DFT results

Cs2K2AuBi (space group Cmcm), element: Cs
functional: a learned potential, harmonic, on a structure that the potential relaxed and DFT didn't
lowest zone-center optical phonon frequency (MLIP, imaginary shown as negative): 24 cm^-1
MLIP highest zone-center phonon frequency without the non-analytical correction: 138 cm^-1
phonon ω_min over cell-doubling q (ML potential, < 0 if imaginary): 5 cm^-1
MLIP minimum phonon frequency ω_min (negative if imaginary, otherwise 0): 0 cm^-1
maximum phonon frequency (machine-learning potential): 138 cm^-1
average phonon frequency from a machine-learning interatomic potential: 63 cm^-1

Ni2MnIn (space group Fm-3m)
functional: DFT (PBE)
ΔHf: -0.07 eV/atom
experiment: formation enthalpy = -98 kJ/mol (give or take 0.021, by direct reaction calorimetry)